| formula | space group | system | functional | volume [Å³ per atom] | expt. |
|---|---|---|---|---|---|
| anatase TiO2 | I41/amd | at 3 GPa | DFT (PBEsol) | 11 | TiO2 (I41/amd) at ambient pressure: volume = 11.17 Å³/atom (diffraction) |
| antifluorite dimagnesium germanide | Fm$\bar{3}$m, no. 225 | - | DFT (PBEsol) | 21 | - |
| CaCl2 | Fm-3m | - | r2SCAN meta-GGA | 25 | CaCl2 (Pnnm): volume = 28.09 Å³/atom (diffraction) |
| rock-salt lead monoselenide | - | -2.4% equibiaxial strain in (001) | PBEsol+SOC | 27 | unstrained PbSe (Fm-3m): volume = 28.45 Å³/atom (120 K, diffraction) |
| MoP | P-6m2 | +0.8% uniaxial strain along [0001] | DFT (PBEsol) | 14 | unstrained MoP (P-6m2): volume = 14.35 Å³/atom (diffraction) |
| c-boron monophosphide | - | - | LDA+SOC | 11 | volume = 11.68 Å³/atom (diffraction) |
| NiAl | R$\bar{3}$m, no. 166 | - | DFT (PBEsol) | 12 | NiAl (Pm-3m): volume = 11.96 Å³/atom (diffraction) |
| osmium(IV) oxide (OsO$_2$) | P4$_2$/mnm, no. 136 | -4.5% equibiaxial strain in (110) | DFT (PBEsol) | 10 | unstrained OsO2 (P42/mnm): volume = 10.75 Å³/atom (diffraction) |
| TaHf$_2$C$_3$ | P$\bar{3}$m1, no. 164 | - | DFT (PBEsol) | 12 | - |
| InGaAlP3 | Imm2 | - | PET-OMAD-S (machine-learned potential) | 22 | - |
| TlYSe$_2$ | R$\bar{3}$m, no. 166 | - | SevenNet-0 (machine-learned potential) | 30 | - |
| 2H-carborundum | P6$_3$mc, no. 186 | - | PET-OMAD-S (machine-learned potential) | 10 | volume = 10.34 Å³/atom (diffraction) |
| AlB2-type YB2 | P6/mmm | at 12 GPa | PET-OMAD-S (machine-learned potential) | 11 | YB2 (P6/mmm) at ambient pressure: volume = 12.12 Å³/atom (diffraction) |
| tetragonal lanthanum carbide | - | under an applied pressure of 12 GPa | DFT (PBEsol) | 15 | LaC2 (I4/mmm) at ambient pressure: volume = 16.95 Å³/atom (diffraction) |
| GaSc$_2$Cu$_3$O$_6$ | C2/m, no. 12 | - | DFT (PBEsol) | 12 | - |
| rock-salt lanthanum monoselenide | - | +0.5% equibiaxial strain in (001) | PET-OMat-S (machine-learned potential) | 29 | unstrained LaSe (Fm-3m): volume = 27.60 Å³/atom (diffraction) |